Simulation summary

Formula; Space group; System; Theory; Calculated band gap [eV]; measured
hexagonal zinc telluride; P63mc; biaxial ε∥ = +2%, (11-20) plane; PBEsol; 1.00; ZnTe (P63mc): band gap 2.3 eV (nanostructure, micro-photoluminescence of single nanowires at room temperature)
Cu2LaAsP; I4mm; at the lattice parameters of LaRu2AsP; HSE06; 0.00; -
Cu4Ru; R-3m; -; PBEsol+SOC; 0.00; -
TlTeS; P1; +2.25% biaxial strain in the (001) plane, other dimensions held; DD-r²SCANH; 1.79; -
VNb2WC4; Pmm2; -; HSE12s; 0.00; -
SnAg4Sb; P4/mmm; biaxial ε∥ = +0.5%, (110) plane; r²SCAN+SOC; 0.00; -
Zn7MgS7Se; P3m1; -; GW (G0W0 from PBE); 3.09; -
SnCu2BeSeS3; P1; -; HSE06; 1.68; -